Simulation summary

HSE06@PBE gives GeSiN2O in Cm (+2% biaxial strain in the (001) plane, other dimensions held) a theoretical band gap of 4.86 eV.

WC gives AuAgSn3 in C2, no. 5 (+3.6% shear, axes [001] and [010]) a density of states within about 0.2 eV of the Fermi level of 0.378 states/eV per atom, an energy relative to the unstrained cell of 1.355 meV/atom and a shear stress of 0.503 GPa.

GFN1-xTB (tight binding) gives Ga4AlN5 in R3m, no. 160 a volume of 12.8 Å³/atom.

LDA predicts that hexagonal Ni2In in P6_3/mmc, no. 194 (remark: doubtful: the average over energy may be far from the value at the Fermi level itself, and can even change the other way) has a density of states within about 0.2 eV of the Fermi level of 0.690 states/eV per atom.

PBE gives osbornite (TiN) a bulk modulus of 279 GPa. As measured, it has a bulk modulus of 325 GPa (cubic).

PBE gives Tm2MnB4 in Ibam, no. 72 a lattice constant a of 8.009 Å, a lattice constant b of 10.04 Å and a lattice constant c of 5.143 Å.

r2SCAN gives NaCl-type AlAs a density of states within about 0.2 eV of the Fermi level of 0.347 states/eV per atom, a mean Fermi velocity of 7.432 10⁵ m/s and an energy relative to the Pa-3 structure of 184.6 meV/atom.

LDA predicts that rutile HfO2 in P42/mnm (-0.8% biaxial strain in the (001) plane) has a volume of 12.0 Å³/atom. Experimentally, unstrained HfO2 (P21/c) has a volume of 11.53 Å³/atom (diffraction).